Computed values

Within HSE, Br12Ge3Sc2 (P-31m) is found to have a calculated VBM–CBM gap of 3.13 eV. Within r²SCAN, KNaLa2V2O8 (P21/m) is found to have an incompressibility of 104 GPa. Within the study of a defect in HSE06 (with r2SCAN's lattice and size correction), Cu incorporated on the Zn sublattice in AlPSZn (P3m1) is found to have a HSE06 defect acceptor level above the VBM of 0.60 eV and an ionisation energy of the defect's deepest level with respect to the nearer band edge (HSE06) of 0.60 eV. The (0001) face of GaN3Sr3 (P63/m) was studied in r2SCAN+rVV10, where its ionization potential equals 3.59 eV. Within HSE, AlSb (Pm-3n) is found to have a calculated VBM–CBM gap of 1.28 eV. Experimentally, AlSb (F-43m) has a band gap of 1.63 eV (300 K, bulk). alpha-GeSe (Pnma) was studied in HSE06+D3, where its calculated VBM–CBM gap equals 1.38 eV. Measurements on it find a band gap of 1.2 eV (optical). An O vacancy in rynersonite (CaO6Ta2) was studied in the study of a defect (r2SCAN, against HSE06's band edges), where its formation energy of V_O at midgap in the O-poor limit equals -1.19 eV. Be3ReSiW (P63mc) was studied in r²SCAN, where its calculated VBM–CBM gap equals 0.00 eV. InAlF6 (Fm-3m) was studied in r²SCAN, where its shear modulus G equals 50 GPa and its Young's modulus equals 132 GPa. Ti7C6 (P-1) was studied in r²SCAN, where its incompressibility equals 220 GPa. The (11-24) face of BaCuSb (P63/mmc) was studied in r²SCAN, where its surface energy γ equals 0.63 J m-2. CuGa (P63/mmc) was studied in r2SCAN+rVV10, where its enthalpy of formation equals -0.02 eV atom⁻¹.